DFT results

La3Ag3Si2Ge (P-6), +1% biaxial strain in the (0001) plane / PET-OMAD-S (machine-learned potential) / volume per atom 22.1 Å3/atom
trigonal C2SiW (P3m1) / MACE-MPA-0 (machine-learned potential) / volume per atom 11.5 Å3/atom
rhombohedral KLiNb2O6 (R32) / PBEsol / volume per atom 11.9 Å3/atom
orthorhombic NiSi (Pmmn) / SevenNet-0 (machine-learned potential) (remark: doubtful: it relaxed to a cell whose proportions differ from the given one's by over 8%) / volume per atom 11.7 Å3/atom [experimental value: NiSi (Pnma): volume 12.15 Å³/atom (diffraction)]